First-principles data

When S₄Y₃ in P6₃/m, no. 176 is calculated with r²SCAN, the compression modulus is 54 GPa. We ran r²SCAN on In₂SbSe in P4/mmm, no. 123 and found that its shear modulus G is 31 GPa and its Young's modulus E is 80 GPa. When Ca₂IrLa in Cmcm, no. 63 is calculated with r2SCAN+rVV10, the V/N is 31.0 Å3/atom. When kotulskite (PdTe) is calculated with r2SCAN+rVV10, the ΔH_f is -0.36 eV/atom. As measured, it has a formation enthalpy of -37.7 kJ/mol, or -0.195 eV/atom (kotulskite, 298.15 K). We ran r²SCAN on inverse spinel FeMn₂O₄ in Imma, no. 74 and found that its V/N is 10.9 Å3/atom. When the (010) surface of Sc5Ge4 in Pnma is calculated with r²SCAN, the r2SCAN molecular adsorption energy of CH₄ is -0.11 eV. When a (10-14) slab of NaSe₂Yb in R-3m, no. 166 is calculated with r2SCAN+rVV10, the work function φ is 5.29 eV. We ran an optimally tuned hybrid (PBE-based, with a spin-orbit correction) on N₄SiSnZn₂ in Pc, no. 7 and found that its calculated E_g^dir − E_g (optimally tuned hybrid) is 0.08 eV. When a (131) slab of Pb₃Pd₂Tl in Fmm2, no. 42 is calculated with r²SCAN, the surface energy γ is 0.51 J m-2. When AgSr₂Zn₇ in P-4m2, no. 115 is calculated with r²SCAN, the V/N is 20.4 Å3/atom. We ran r²SCAN on a (10-11) slab of CoFe₂Lu in R-3m, no. 166 and found that its surface energy γ is 1.98 J m-2. We ran r2SCAN+rVV10 on CN₄Sc₅ in I4/m, no. 87 and found that its calculated band gap is 0.00 eV. When Hf2NbMn8Al in P3m1 is calculated with r²SCAN, the net spin moment is 0.00 μB per atom. When SSiTe in P2₁/c, no. 14 is calculated with HSE06, the calculated minimum direct band gap is 2.75 eV and the calculated band gap including spin-orbit coupling is 2.64 eV. We ran r²SCAN on a (010) slab of wolframite NiO₄W (slab: large) and found that its r2SCAN-calculated adsorption energy E_ads for H₂O is -0.28 eV, its r2SCAN-calculated adsorption energy E_ads for NH₃ is -1.24 eV and its adsorption energy of H₂O relative to that of NH₃ at the r²SCAN level is 0.96 eV. When Bi₂Sn₃Te₆ in R-3m, no. 166 is calculated with r2SCAN+rVV10, the compression modulus is 36 GPa. When a (001) slab of Cu₆GeIn in Pmm2, no. 25 is calculated with r²SCAN, the r2SCAN-calculated adsorption energy E_ads for H₂O is -0.43 eV, the r2SCAN-calculated adsorption energy E_ads for NH₃ is -0.73 eV and the adsorption energy of H₂O relative to that of NH₃ at the r²SCAN level is 0.301 eV. When Hf₂Sn in I4/mcm, no. 140 is calculated with r²SCAN, the theoretical density is 11.92 g/cm3, the energy of cohesion is 5.66 eV/atom and the density of states at the Fermi level is 0.36 per eV per atom. We ran a hydrogen-like model (on r2SCAN's band mass) on substitutional tin on the indium site in ordered In₁.₅Ga₀.₅O₃ in R-3, no. 148 (remark: a hydrogen-like estimate) and found that its position of the defect's donor level below E_CBM is 0.02 eV and its deepest defect level measured from the nearest band edge is 0.02 eV. When a (301) slab of Fe₅Ir₄ in I4/mmm, no. 139 is calculated with r²SCAN, the r2SCAN molecular adsorption energy of H₂O is -0.59 eV. We ran r²SCAN on TaPd7 in C2/m and found that its compression modulus is 201 GPa. We ran r²SCAN on CaO₃Si in C2/c, no. 15 and found that its compression modulus is 80 GPa. When CaO3Si (C2/c) is measured, the bulk modulus is 86 GPa (single crystal, single-crystal X-ray diffraction in a diamond-anvil cell to 9.94 GPa). When rock-salt NTi is calculated with r2SCAN+rVV10, the particle elongation (Gibbs–Wulff construction) is 1, the equilibrium crystal shape (ECS) flatness is 1, the surface energy weighted by Wulff facet area fractions is 1.821 J m-2 and the formation energy E_f of 5 nm NPs is -1.865 eV/atom. When Lu2NiIn2Sn4 in Cmmm is calculated with PBEsol, the net spin moment is 0.00 μB per atom.